Calculated properties

HSE06 predicts that Pb3S2Se(0 1 0) surface in P2_1/m, No. 11 (8.4 Å thick layer) has a calculated direct band gap of 2.068 eV. HSE06 gives the (100) surface of AlB2As3 in I-4m2 (3.5 Å film) a calculated direct band gap of 1.874 eV. In the lab, Ga0.75Al0.25As (alloy, F-43m) shows a band gap of 1.81 eV (film, 300 K, direct, reflectivity). PBE0@PBE predicts that AlAs4Ga3 in P3m1, No. 156 has a calculated direct band gap of 2.091 eV. HISS predicts that the (110) surface of Sr3BeN2O in P4/mmm (10.6 Å film) has a calculated direct band gap of 2.218 eV. HISS predicts that a two-dimensional structure of Hf2PtS3Se3 in Cm, No. 8 (1L) has a calculated direct band gap of 1.985 eV and a hole effective mass (harmonic mean over directions) of 0.351 m_0. HSE06 predicts that AlB2Ga2P5(0 1 0) surface in Cm, No. 8 (7.1 Å thick layer) has a calculated direct band gap of 1.756 eV. r2SCAN gives LiNbOsSn in F-43m, No. 216 a calculated direct band gap of 1.560 eV. Measurements on V2O5 (Pmmn) find a smallest direct gap of 2.3 eV (powder, diffuse reflectance). HSEsol predicts that α-V2O5 in Pmmn has a calculated direct band gap of 3.698 eV. HSE06+D3(BJ) predicts that a two-dimensional structure of BiGeTe3 in P-31m, No. 162 (1L) has a calculated direct band gap of 2.027 eV and a hole effective mass (harmonic mean over directions) of 0.630 m_0. HSE06 gives the (100) surface of Cs2PbF2Cl2 in I4/mmm (9.7 Å film) a calculated direct band gap of 5.025 eV. vdW-DF3-opt2 gives Cl6GeScTl in P312, No. 149 a calculated direct band gap of 3.228 eV. PBE0@PBE gives a two-dimensional structure of Ga2SSe in R3m, No. 160 (1L) a calculated direct band gap of 4.000 eV. HSE06 gives As2Cs4Zn(11-20) surface in R-3m, No. 166 (15.4 Å thick layer) a calculated direct band gap of 0.964 eV. HISS predicts that F3InTl in I4/mmm, No. 139 has a calculated direct band gap of 4.753 eV. GW (G0W0@r2SCAN) gives S3Sr(1 0 0) surface in P-42_1m, No. 113 (13.3 Å thick layer) a calculated direct band gap of 3.348 eV. Experimentally, bulk TlCl (CsCl structure, Pm-3m) has a smallest direct gap of 3.41 eV (4.2 K, X6+ to X6-). r2SCAN predicts that the (001) surface of TlCl in Fm-3m (9.5 Å film) has a calculated direct band gap of 3.109 eV. HSEsol predicts that AlAs2In2N(1 0 0) surface in I-4m2, No. 119 (5.9 Å thick layer) has a calculated direct band gap of 0.568 eV. HSE06 predicts that the (010) surface of Zr2N2O in C2/m (6.4 Å film) has a calculated direct band gap of 2.323 eV. HSE06 predicts that Al3AsInP3 in Cm, No. 8 has a calculated direct band gap of 2.450 eV. HISS predicts that Cd4MgO5(1 1 0) surface in I4/mmm, No. 139 (6.9 Å thick layer) has a calculated direct band gap of 2.775 eV. HISS gives CaINSr in R-3m, No. 166 a calculated direct band gap of 3.605 eV and a hole effective mass (harmonic mean over directions) of 3.195 m_0. HSE06 gives BeMgO4Zn2(1 0 0) surface in I-42m, No. 121 (4.4 Å thick layer) a calculated direct band gap of 1.567 eV. HSE06 predicts that STe3Zn4 in I-42m, No. 121 has a calculated direct band gap of 2.203 eV. r2SCAN gives the (110) surface of Ba2Pt3 in Cmce (4.9 Å film) a calculated direct band gap of 0.479 eV.